DFT results

Formula	Space group	Case	Functional	Remark	Result	experiment
ordered Hf0.5Ti0.5Ir	Imma, orthorhombic	-	vdW-DF	-	formation energy -0.94 eV per atom	-
CsSbCl6	R-3, rhombohedral	-1.2% biaxial strain parallel to (0001)	DFT-PBEsol	without LO-TO splitting	maximum zone-center phonon frequency (no LO-TO splitting) 320 cm^-1	-
MgZn2O3	P3m1	at 10 GPa	vdW-DF-C09	-	calculated minimum direct band gap 1.508 eV	MgZn2O3 (alloy, P63mc): band gap 3.99 eV (film, optical transmission)
Ta5Rh	P4/mmm	+1% biaxial strain in the (001) plane	PET-OMat-S (machine-learned potential)	without LO-TO splitting	maximum zone-center phonon frequency (no LO-TO splitting) 175 cm^-1	-
LaRh2Si2N	I4/mmm, tetragonal	-	DFT-HSE06	without LO-TO splitting	maximum zone-center phonon frequency (no LO-TO splitting) 985 cm^-1	-
In2Al3As2Sb3	R3m, rhombohedral	-	DFT-HSE06	without LO-TO splitting	maximum zone-center phonon frequency (no LO-TO splitting) 362 cm^-1	-
LiZrRuP	F-43m	-	DFT-HSE06	doubtful	CBM effective mass 0.42 m₀	-
PtAu2	C2/m, monoclinic	-	CHGNet 0.3.0 (machine-learned potential)	-	average volume per atom 17.3 Å³/atom	-
CoRh2Zn	P4/mmm	-	DFT-PBEsol	-	formation energy -0.06 eV per atom	-
CsHF	C2/m, monoclinic	P = 1.5 GPa	DFT-HSE06	-	calculated bandgap 7.33 eV	-
Pb3SnS2Se2	Cmmm	-	rev-vdW-DF2	without LO-TO splitting	maximum zone-center phonon frequency (no LO-TO splitting) 205 cm^-1	-
ScAsS3Se	P1, triclinic	-	DFT-r2SCAN	-	lowest zone-center optical phonon frequency (negative if imaginary) 61.21 cm^-1	-
AgTlTe	Cmcm, orthorhombic	-	MACE-MPA-0 (machine-learned potential)	doubtful: it relaxed to a cell whose proportions differ from the given one's by over 8%	lowest zone-center optical phonon frequency (negative if imaginary) 14.74 cm^-1	-
CaPt3Al2	P6/mmm	-	DFT-PBEsol	-	formation energy -1.02 eV per atom	-
WCu2Ni	Pmmm, orthorhombic	-	DFT-PBEsol	-	K_0 222 GPa	-
Ti2InO	P63/mmc	-	DFT-HSE06	-	lowest zone-center optical phonon frequency (negative if imaginary) 46.48 cm^-1	-